ordered Mg0.75Cd0.25O (space group Pmm2) by DD-RSH-CAM => theoretical band gap 4.03 eV
rhombohedral LaAlO3 (space group R-3c), +0.8% biaxial strain in the (10-10) plane by r2SCAN+D4 => theoretical band gap 4.26 eV [experimental value: unstrained LaAlO3 (R-3c): band gap = 5.6 eV (single crystal, optical measurement)]
tungsten dinitride (space group P-6m2), (10-10)-plane biaxial strain: +2.4% by HSE06 => theoretical band gap 1.40 eV
calcium palladium silicide (Ca2Pd2Si) (space group Immm) by HSE06 => theoretical band gap 0.00 eV
wolframite-type magnesium molybdate, at 4 GPa by HSE06 => theoretical band gap 4.10 eV [experimental value: MgMoO4 (C2/m) at ambient pressure: band gap = 4.97 eV (single crystal, optical absorption edge)]
Ge2Si (space group Imm2) by HSE06 => theoretical band gap 1.07 eV
TiSeHI (space group R3m) by r2SCAN+D3(BJ) => theoretical band gap 0.97 eV
CaZn3O4 (space group R3m) by mBJ => theoretical band gap 2.86 eV
oxygen (space group P42/mnm), at 3 GPa by HISS => theoretical band gap 4.36 eV
ScGaSe2O6F2 (space group Pm), at the lattice parameters of LuScSe2O6F2 by vdW-DF-cx => theoretical band gap 2.27 eV
ordered AlP0.25Sb0.75 (space group I-42m) by HSE06 => theoretical band gap 1.66 eV
Au2GeSb (space group R3m) by r²SCAN => theoretical band gap 0.00 eV
PtAuBi3 (space group P21/m) by GGA-PBEsol => theoretical band gap 0.00 eV
ordered Mg0.25Hg0.75Se (space group I-42m) by GGA-PBEsol => theoretical band gap 0.00 eV
BSi2P (space group I-42d), +2.4% strain applied along the [100] axis by r2SCAN50 => theoretical band gap 2.82 eV
Sc-Pt-Ga compound ScPtGa (space group P63/mmc) by BEEF-vdW => theoretical band gap 0.00 eV
Ag2GeS3 (space group Cc), (010)-plane biaxial strain: -1% by HSE03 => theoretical band gap 1.46 eV [experimental value: Ag2GeS3 (Cmc21): optical gap = 2.04 eV (extrapolated as for an indirect gap, at an unstated temperature, by diffuse reflectance, on a polycrystalline sample)]
MgBiAsO4 (space group Cm) by LC-ωPBE => theoretical band gap 8.57 eV
Ta-Ir-Ti-Al compound TaIrTiAl (space group F-43m) by HSE06 (remark: not the ground state) => theoretical band gap 0.00 eV
Rb2NaAgTiSe4 (space group C222), at 2 GPa by HSE06 => theoretical band gap 2.24 eV
chalcopyrite magnesium germanium diphosphide by LC-ωPBE+SOC => theoretical band gap 6.32 eV [experimental value: MgGeP2 (sphalerite, F-43m): band gap = 2.0 eV]
KNaCdSnS4 (space group I-4) by SCAN+rVV10 => theoretical band gap 2.40 eV
elemental selenium (space group P3121), [11-20]–[0001] shear strain: +0.75% by HSE06+D3(BJ) => theoretical band gap 1.13 eV [experimental value: unstrained Se (grey (trigonal), P3121): band gap = 1.8 eV]
BaSrBiTaO6 (space group Cm) by r²SCAN => theoretical band gap 2.82 eV
RbSrCO3F (space group P-6m2), (10-10)-plane biaxial strain: +2% by GGA-PBEsol => theoretical band gap 4.14 eV
SiC (space group P3m1), +1.5% biaxial strain in the (11-20) plane by QSGW => theoretical band gap 2.83 eV [experimental value: unstrained SiC (4H, P63mc): band gap = 3.25 eV (300 K)]
zirconium zinc germanide (ZrZn2Ge) (space group I4/mmm) by HSE06 => theoretical band gap 0.00 eV
tin hafnium oxide (SnHf3O8) (space group Immm) by MS-PBEl => theoretical band gap 3.06 eV
NbZnPt2 (space group P4/mmm) by LDA => theoretical band gap 0.00 eV
zinc-blende Si0.5Ge0.5, ε = +2.25% along [110], all other strain components zero by PBE0 => theoretical band gap 1.63 eV [experimental value: Si0.5Ge0.5 (alloy, amorphous): optical gap = 1.45 eV (film, hydrogenated a-Si,Ge:H, about 50 at.% Ge, glow discharge, Tauc plot)]
zinc(II) sulfide (space group I4/m) by RS-DDH+SOC => theoretical band gap 3.79 eV [experimental value: ZnS (sphalerite, F-43m): band gap = 3.7 eV (0 K)]
rubidium orthovanadate (space group I-42m), at the lattice parameters of K3VO4 by HSE06 => theoretical band gap 5.13 eV